Simulation summary

At the GFN1-xTB (tight binding) level, ordered Hf0.25Ti0.75O2 [Cm] (under biaxial strain of -3.6% in the (001) plane, other dimensions fixed) shows an E_strain of 30.21 meV per atom and an average in-plane stress (tensile positive) of -13.10 GPa.

According to GGA-PBEsol, orthorhombic zinc silicon nitride [Pna21] (+0.5% equibiaxial strain in (001)) has a directionally averaged hole effective mass (harmonic mean) of 1.155 m0, an E_strain of 0.556 meV per atom and an average in-plane stress (tensile positive) of 2.256 GPa.

According to GGA-PBEsol, cesium aluminate [Fd-3m] (+1% equibiaxial strain in (001)) has a cell volume per atom of 16.9 A^3/atom. Experiment gives unstrained CsAlO2 (Fd-3m) a volume of 16.60 Å³/atom (diffraction).

According to GGA-PBE, Co4Al3Fe [Im-3m] has a net magnetic moment μ of 0.63 μ_B/atom.

At the CHGNet 0.3.0+D3(BJ) (machine-learned potential) level, Cs2ScAgCl6 [P4/mmm] (P4/mmm order with 67% unlike pairs) shows a cell volume per atom of 29.1 A^3/atom.

At the GGA-PBE level, Mn4Ir3RhSi4 [Pm] (-0.8% [010] uniaxial strain) shows a distance from Ir to its farthest first-shell neighbor of 2.443 Å and an average transverse strain of 0.303 %.

According to GGA-PBE, SnCSi2O8 [C2] (-0.75% equibiaxial strain in (001)) has an effective mass of electrons of 0.67 m0.

At the MS2 level, PtPdSi2 [P21/m] shows a calculated electronic band gap of 0.00 eV.